Within DFT-r2SCAN, pyrite-type SnO2 is found to have a ∂E_g/∂p of 49.4 meV/GPa, a calculated band gap volume deformation potential of -11.3 eV, a calculated a_V (lowest direct gap) of -11.7 eV and an inverse volume compressibility of 230 GPa. Experimentally, it has a bulk modulus of 246 GPa (powder, multi-anvil X-ray diffraction). LiBS2O8 in Pc was studied in DFT-r2SCAN, where its ∂E_g/∂p equals 42.9 meV/GPa, its calculated band gap volume deformation potential equals -1.34 eV, its calculated a_V (lowest direct gap) equals -1.49 eV and its inverse volume compressibility equals 31.2 GPa.